Calculated properties

MgTaNbO6 (space group P-421m), (100) surface, 4.7 Å film by DFT-PBEsol => electron affinity 4.90 eV
orthorhombic TiNb (space group Cmmm, orthorhombic), (100)-oriented surface, slab thickness = 8.1 Å by DFT (LDA) (remark: doubtful: it includes the strain energy of another functional's geometry) => surface energy 2.38 J/m2
tetragonal Ni2Fe3Mn (space group P4/mmm, tetragonal), Cu dopant on a Ni site, doped with 12.5% copper by DFT-PBEsol (remark: doubtful) => lattice constant a 2.453 Å, lattice constant c 10.61 Å, mean distance from the doped site to its 12 nearest neighbours 2.489 Å, change in volume per atom 0.424 %
tetragonal CrW2NbP2 (space group P4mm, tetragonal), Ti dopant on a Nb site, on 1 of 4 sublattice sites by DFT-PBE => density of states within about 0.4 eV of the Fermi level 0.533 states/eV per atom
tetragonal SnO2 (space group I-4, tetragonal), (100)-oriented surface, slab thickness = 10.0 Å by HSE06@PBE => ionization energy 9.31 eV; vs measured: SnO2 (P42/mnm): ionisation energy = 8.6 eV
monoclinic BiSb3SeTe5 (space group Cm, monoclinic), neutral Te-site vacancy (site 3 of 5), simulation box of 30 atoms by B3LYP => calculated widest gap near the Fermi level 0.712 eV, calculated gap between filled and empty levels 0.712 eV
cubic InAgKCsCl6 (space group F-43m, cubic) by HSE06@PBE => calculated band gap 2.23 eV
monoclinic ordered Co2Hf0.5Zr0.5Si2 (space group C2/m, monoclinic), (010)-oriented surface, slab thickness = 5.5 Å by WC => calculated band gap 0.00 eV
rhombohedral Sc3BSn (space group R-3m, rhombohedral) by PW91 => volume 20.1 Å³/atom; vs measured: Sc3BSn (Pm-3m): volume = 19.10 Å³/atom (diffraction)
orthorhombic ordered In0.6Al0.4As (space group Imm2, orthorhombic) by DFT-PBEsol => volume 25.8 Å³/atom
monoclinic ordered Cd0.75Hg0.25Se (space group Pc, monoclinic) by DFT-r2SCAN => volume 29.1 Å³/atom
MnSe (space group R-3m), neutral Mn-on-Se antisite, 28-atom cell by DFT (LDA) => net spin moment of the cell 3 μB, largest spin moment on one atom 4.166 μB